Calculated properties

| Crystal | Space group | System | Functional | Remark | Result | experiment |
|---|---|---|---|---|---|---|
| monoclinic C7H6Cl4N2O2 | #9 | P = 4 GPa | r2SCAN+D3(BJ) | - | atomic volume 10.9 Å3/atom | C7H6Cl4N2O2 (Cc) at ambient pressure: volume = 13.28 Å³/atom (295 K, diffraction) |
| triclinic AlSeF | #2 | - | PET-MAD-S 1.6+D3(BJ) (machine-learned potential) | - | atomic volume 19.0 Å3/atom | - |
| monoclinic Zr2Hf2Se7Te | #6 | -1.5% uniaxial strain parallel to [100] | BEEF-vdW | - | energy difference ΔE with respect to the unstrained lattice 1.827 meV atom⁻¹; applied uniaxial stress (σ > 0 for tension) -1.338 GPa | - |
| Au5Ag4Sb | P3m1 | at 16 GPa | PBEsol+D3 | - | theoretical E_gap 0.00 eV | - |
| Te2SeSO8 | Cm | +1% uniaxial strain along [010] | r²SCAN | - | reciprocal of the direction-averaged inverse hole effective mass 3.440 m₀; energy difference ΔE with respect to the unstrained lattice 0.944 meV atom⁻¹; applied uniaxial stress (σ > 0 for tension) 2.258 GPa | - |
| orthorhombic CuGeO3 | #51 | - | optB88-vdW | doubtful: the run may have ended in a false, metastable or unconverged electronic or spin state | magnetic moment per atom 0.00 μB/atom | - |
| orthorhombic Al4GaSbAs4 | #44 | - | PBEsol+D3(BJ) | - | theoretical E_gap 0.82 eV | - |
| rhombohedral SnRb2Se2O8 | #166 | - | WC | - | atomic volume 16.1 Å3/atom | - |
| chalcopyrite InAgS2 | #122 | (001) plane strained biaxially by +2.25% | HSE06 | - | theoretical E_gap 1.54 eV | unstrained InAgS2 (chalcopyrite, I-42d): band gap = 1.9 eV |
| BaCuF6 | R-3m | - | MS-PBEl | - | theoretical E_gap 0.00 eV | - |
| rhombohedral Mo2PtTe3Se3 | #146 | - | TM | - | DOS within ~0.2 eV of E_F 0.733 states/eV per atom | - |
| D022 VPt3 | I4/mmm | -2% uniaxial strain along [001] | MEAM (force field) | - | energy difference ΔE with respect to the unstrained lattice 6.663 meV atom⁻¹; applied uniaxial stress (σ > 0 for tension) -8.002 GPa | - |
| tetragonal Zn4AuPt3 | #123 | +1.5% strain along the [100] axis, no transverse cell relaxation | PBEsol | - | DOS within ~0.2 eV of E_F 0.245 states/eV per atom; energy difference ΔE with respect to the unstrained lattice 2.311 meV atom⁻¹; applied uniaxial stress (σ > 0 for tension) 3.711 GPa | - |
| cubic ZrGe | #216 | - | SOGGA | - | atomic volume 27.5 Å3/atom | - |
| monoclinic SnSiO4 | #9 | sheared by +1.5% between the [001] and [010] axes | r²SCAN | - | energy difference ΔE with respect to the unstrained lattice 0.048 meV atom⁻¹; shear stress 0.089 GPa | - |
| rhombohedral CAl4Cl6O | #160 | - | r²SCAN | - | conduction-band effective mass 1.66 m₀ | - |
| monoclinic AgNCO | #11 | - | evGW@r2SCAN | - | theoretical E_gap 5.89 eV | - |
| monoclinic GeSbTe3 | #11 | - | LDA | doubtful | DOS within ~0.2 eV of E_F 0.579 states/eV per atom | - |
| rhombohedral Al3GaIn3P7 | #160 | (0001) plane strained biaxially by +2% | PBEsol | - | conduction-band effective mass 0.13 m₀ | - |
| orthorhombic Ga2AlN3 | #36 | -1.5% uniaxial strain parallel to [001] | PBEsol | - | reciprocal of the direction-averaged inverse hole effective mass 0.542 m₀; energy difference ΔE with respect to the unstrained lattice 2.754 meV atom⁻¹; applied uniaxial stress (σ > 0 for tension) -5.179 GPa | - |
| tetragonal Ru2ReSb | #139 | - | LDA | - | E_f 0.41 eV/atom | - |
| TaHf7N4 | P3m1 | +0.8% biaxial strain in the (0001) plane | HSE06 | - | atomic volume 15.4 Å3/atom | - |
| rhombohedral Al4CuNi2 | #166 | - | r2SCAN+rVV10 | - | E_f -0.23 eV/atom | - |
| monoclinic Sn2HfS4Se2 | #8 | - | HSE06+D3 | - | average of the 6 shortest interatomic distances from the Hf site 2.576 Å | - |
| trigonal Co6CAs2 | #162 | P = 10 GPa | MACE-MPA-0 (machine-learned potential) | - | atomic volume 11.1 Å3/atom | - |
| GaAl6Sb4As3 | R3m | - | revTPSS | - | theoretical E_gap 0.49 eV | - |
| β-PbO | Pbcm | +3.6% biaxial strain in the (100) plane, other dimensions held | rev-vdW-DF2 | - | energy difference ΔE with respect to the unstrained lattice 12.44 meV atom⁻¹; mean biaxial stress (tension positive) 2.800 GPa | - |
| AuHgF5 | C2/m | - | optB86b-vdW | - | DOS within ~0.2 eV of E_F 0.455 states/eV per atom | - |
| monoclinic Rh2Y5O12 | #12 | - | PBEsol+DMFT | - | maximum long-time d-shell magnetic moment in the paramagnetic phase 0.865 μB; largest instantaneous d-electron local moment 1.545 μB; m*/m_band 2.177 | - |
| tetragonal HfCrF6 | #139 | magnetic moments reversed on every other (110) plane | PBEsol+SOC | doubtful: the gap is so narrow that the bands may be crossed or inverted | theoretical E_gap 0.10 eV | - |
| rhombohedral Fe5PtCo | #160 | - | PBEsol | - | DOS within ~0.2 eV of E_F 1.073 states/eV per atom; near-E_F spin polarization -56.26 %; largest on-site spin moment 2.751 μB | - |
| SNF | P-421c | at 3 GPa | G0W0+BSE | - | binding energy E_bind of the lowest momentum-direct exciton 1.270 eV; lowest bright exciton energy 4.689 eV; reflectivity R(λ = 589 nm) 10.03 %; refractive index at 589 nm 1.927 | - |